gallium-doped zinc-blende SiC (N_Ga = 10^18.05 cm⁻³, T_growth = 2100 °C, anion share = 1) by VASP (PBEsol) => log₁₀ of the free-hole density n_h in cm⁻³ 17.87, log10 of the compensating charge concentration in cm⁻³ 15.6, chemical potential excess over saturation -0.721 eV
GdPt in Pnma by r²SCAN => magnetization M 3.65 Bohr magnetons per atom [measured: net moment 3.35 μB/atom (at 4.2 K, from the spontaneous magnetisation)]